Calculated properties

1. AlGa$_4$In$_2$P$_7$ (space group Imm2, no. 44), under uniaxial strain of +2% in the [100] direction: HSE06 calculated minimum direct energy gap 1.862 eV
2. zinc-blende LiCl: DD-r2SCANH calculated minimum direct energy gap 9.493 eV; vs experimental value: LiCl (Fm-3m): band gap 9.4 eV